First-principles data

r²SCAN+rVV10 predicts that GaVS2Se2 [#6] has a calculated VBM–CBM gap of 0.00 eV.
rSCAN predicts that ordered Si3.5Ge0.5C3 [#160] (at a pressure of 1 GPa) has a calculated VBM–CBM gap of 0.00 eV.
r²SCAN+rVV10 predicts that ScPb2SbO6 [#123] has an elastic Debye temperature θD of 459.7 K.
HSE06 hybrid DFT predicts that MoSeTe [P-6m2] has a calculated Eg (direct) of 1.066 eV.
r2SCAN meta-GGA gives B20 PtAl (at a pressure of 4 GPa) a unit-cell parameter a of 4.847 Å, a D_calc of 12.95 g cm⁻³, an average nearest-neighbor distance of 2.589 Å, a shortest Pt nearest-neighbour distance of 2.589 Å, a longest Pt–neighbour distance in the first coordination sphere of 2.608 Å and a ΔV/V of -1.846 %. Experimentally, PtAl (P213) at ambient pressure has a density of 12.8 g/cm³ (X-ray). Experimentally, PtAl (cubic chiral B20 (FeSi type), P213) at ambient pressure has a = 4.864 Å (300 K, powder XRD).
DFT (PBEsol) predicts that Ga2NP [#156] has a V/N of 15.5 Å3/atom.
HSE06@PBE predicts that HfSi3O8 [#143] has a calculated VBM–CBM gap of 6.77 eV.
MACE-MPA-0 (machine-learned potential) predicts that Cu3SbS4 [#217] has a ΔHf of 0.34 eV/atom. In the lab, Cu3SbS4 (I-42m) shows a formation enthalpy of -200 kJ/mol (298 K, EMF).
DFT (PBEsol) predicts that Li2ZrN2 [P-3m1] (+1.5% uniaxial strain along [11-20]) has a minimum optical phonon frequency ω_min at the Γ point (imaginary modes negative) of 196.9 cm⁻¹ and a mean high-frequency relative permittivity of 7.706.
DFT (PBEsol) predicts that MgSc2V2Cd [#65] has a unit-cell parameter a of 3.790 Å, a b-axis lattice constant of 14.00 Å, a lattice parameter c of 4.213 Å, a D_calc of 4.881 g cm⁻³, an average nearest-neighbor distance of 2.742 Å and a shortest V nearest-neighbour distance of 2.545 Å.
MACE-MPA-0+D3(BJ) (machine-learned potential) gives GaAlS3 [#12] a minimum optical phonon frequency ω_min at the Γ point (imaginary modes negative) of -46.89 cm⁻¹.
DFT (PBEsol) predicts that ordered Ge0.875Sn0.125 [#8] has a ⟨d⟩ from the Sn site to its 4 NNs of 2.604 Å.
RPBE predicts that L12 Fe3Pd (at 3 GPa, starting from the Pm-3m structure) has a calculated VBM–CBM gap of 0.00 eV.
SevenNet-l3i5 (machine-learned potential) predicts that VNbC2 [#187] has a ΔHf of -0.25 eV/atom.
TPSS gives orthorhombic platinum monogermanide (remark: doubtful: it includes the strain energy of another functional's geometry) a ΔHf of -0.47 eV/atom. In experiments on PtGe (Pnma), the formation enthalpy is -90.79 kJ/mol, or -0.4705 eV/atom (direct synthesis calorimetry).
DFT (PBEsol) gives Mg3P2 (trimagnesium diphosphide) [#164] ((0001) in-plane biaxial strain of -1%) a strain along the (0001) plane normal of 0.634 %.